TaGaBa₂O₆ [Fm3̄m] / HSE / calculated lowest direct band-gap energy E_dir 5.538 eV
chalcopyrite AlAgSe₂, +0.5% biaxial strain in the (001) plane / DD-RSH-CAM / calculated lowest direct band-gap energy E_dir 2.666 eV [measured: unstrained AlAgSe2 (I-42d): band gap = 2.55 eV]
Cu2ZnSiS2Se2 [Fmm2], at 8 GPa / HSE / calculated lowest direct band-gap energy E_dir 2.377 eV / directionally averaged hole effective mass (harmonic mean) 0.462 m0
chalcopyrite CdSiAs₂ [I4̄2d] / HSE / calculated lowest direct band-gap energy E_dir 1.433 eV [measured: band gap = 1.55 eV (chalcopyrite, 298 K, direct)]
KrF₂ [P4₂/mnm], at 4 GPa / PBEsol+D3(BJ) / calculated lowest direct band-gap energy E_dir 2.692 eV
C₁₆H₁₂N₈Se₂ [P1̄], at 3 GPa / rVV10 / calculated lowest direct band-gap energy E_dir 1.726 eV
Al₃GaBAs₅ [R3m] / r2SCANh / calculated lowest direct band-gap energy E_dir 1.031 eV
Pb₃Cd₂S₃Se₂ [Imm2] / LDA / calculated lowest direct band-gap energy E_dir 0.979 eV
NiPt₂Zr₃Ge₃ [P3m1] / HSEsol+SOC / calculated lowest direct band-gap energy E_dir 1.708 eV / directionally averaged hole effective mass (harmonic mean) 0.478 m0
H2GaCl5 [P1] / HSE06+D3 / calculated lowest direct band-gap energy E_dir 5.994 eV
BaC2 [C2/m], on the lattice of CaC2 / HSE / calculated lowest direct band-gap energy E_dir 2.394 eV / directionally averaged hole effective mass (harmonic mean) 1.229 m0
ZnCa₂O₃ [Immm] / M08-SO / calculated lowest direct band-gap energy E_dir 7.337 eV